Be15Al4O21 (P31m) by G0W0 with the Bethe-Salpeter equation (from r2SCAN) -> computed optical gap by G0W0 and the Bethe-Salpeter equation 8.25 eV, computed binding energy of the exciton that the optical gap counts 0.79 eV
MnFe6Ni (P-6m2), (20-21)-oriented surface by DFT-r2SCAN -> surface energy 2.15 J/m²
Mn2Hf3MoN3 (Cmme) by DFT-PBEsol -> net moment 0.00 μB per atom
LiBO2 (P41212) by G₀W₀@r2SCAN -> computed least direct gap by G0W0 with spin-orbit coupling 11.20 eV, computed excess of the least direct gap over the band gap by G0W0 with spin-orbit coupling 0.00 eV
Cr3GeC (Cmcm), j: 0.55, double counting: fixed, bands: pbesol, kelvin: 600 by PBEsol+DMFT at 600 K with J = 0.55 eV and a fixed double counting, paramagnetic -> paramagnet's gap by DMFT 0.0 eV, mass enhancement by DMFT 1.59, electronic heat capacity coefficient γ by DMFT, per formula unit 24.8 mJ/(mol K²), paramagnet's largest lasting local moment along one axis by DMFT 0.72 μB, largest instantaneous local moment along one axis by DMFT 2.04 μB
NaCaY2Mn2Zr2O12 (P1) by DFT-r2SCAN -> net moment 0.35 μB per atom
Li2Mg4BiSbTe2 (Cm) by DFT-HSE06 -> computed band gap 1.91 eV
Mn4NiIr2Ga (I-4m2) by DFT-r2SCAN -> density 11.35 g/cm³, energy above competing phases 27 meV/atom, cohesive energy 4.72 eV/atom, states at Fermi level 0.42 per eV per atom
chalcopyrite ZnGeP2 (I-42d) by DFT-r2SCAN -> volume 19.9 Å³ per atom [observed: volume = 20.05 Å³/atom (diffraction)]
V3Mn4Ga (Im-3m) by DFT-r2SCAN -> energy of formation -0.27 eV per atom
Na2Mg6(CO3)7 (P-62c) by DFT-HSE06 -> energy of formation -2.04 eV per atom
LaNdCo2 (R3m), (0001) surface by DFT-r2SCAN -> surface energy 0.51 J/m²
NiP2Se7 (C2/c) by r2SCAN+rVV10 -> density 3.72 g/cm³, cohesive energy 3.13 eV/atom
Ni5Pd3 (P4/mmm) by DFT-r2SCAN -> mass that the first step takes up as S 14.0 %
Bi2Cu2Se5 (P63/mmc) by r2SCAN+rVV10 -> density 7.06 g/cm³, energy above competing phases 89 meV/atom, cohesive energy 3.22 eV/atom, states at Fermi level 0.25 per eV per atom
Zr4O (Cmce), (001) surface by DFT-r2SCAN -> work function 4.17 eV
Nb5MoSb2 (P42/mcm) by DFT-r2SCAN -> energy of formation -0.31 eV per atom
Sr2V2O5 (Ama2) by r2SCAN+U (remark: the magnetic order is undecided) -> largest atomic moment 1.47 μB, magnetisation 0.19 T, lead of parallel spins over the best other order -25 meV per magnetic atom
BaAu2NbS4 (I222) by DFT-r2SCAN -> largest atomic moment 0.50 μB, magnetisation 0.00 T, lead of parallel spins over the best other order -39 meV per magnetic atom
ordered BeIn0.75Al0.25BS4 (P-4) by DFT-r2SCAN -> bulk modulus 72 GPa
AlWO5 (P-3) by r2SCAN+rVV10 -> largest atomic moment 0.55 μB, magnetisation 0.00 T, lead of parallel spins over the best other order -49 meV per magnetic atom
NbCrCo2 (P4/mmm) by DFT-r2SCAN -> net moment 1.25 μB per atom
Cu2FeF6 (P21) by r2SCAN+U -> energy of formation -2.08 eV per atom
Y2Co3Al (R-3m) by DFT-r2SCAN -> largest atomic moment 1.72 μB, magnetisation 0.45 T, size of the spin polarisation at Fermi level 19 %, lead of parallel spins over the best other order 9 meV per magnetic atom
Li2HgGaGeSb (P3m1) by r2SCAN+D4 -> bulk modulus 50 GPa
TaCO4 (R-3m) by r2SCAN+rVV10 -> volume 14.8 Å³ per atom
Mg4NiMn3O8 (R-3m), (10-14)-oriented surface by r2SCAN+U -> surface energy 2.25 J/m²
Sc2MnAlBi (P63/mmc) by r2SCAN+rVV10 -> net moment 0.00 μB per atom
SrInO2(NO2) (P1) by DFT-r2SCAN -> energy of formation -1.56 eV per atom
MnAl2VSe5 (Cm) by DFT-r2SCAN -> computed band gap 0.84 eV
RbKAg2(NO3)2F2 (Imm2) by DFT-r2SCAN -> energy of formation -1.06 eV per atom
BeIn2GeSb4 (I-4) by DFT-r2SCAN -> shear modulus 30 GPa, Young's modulus 75 GPa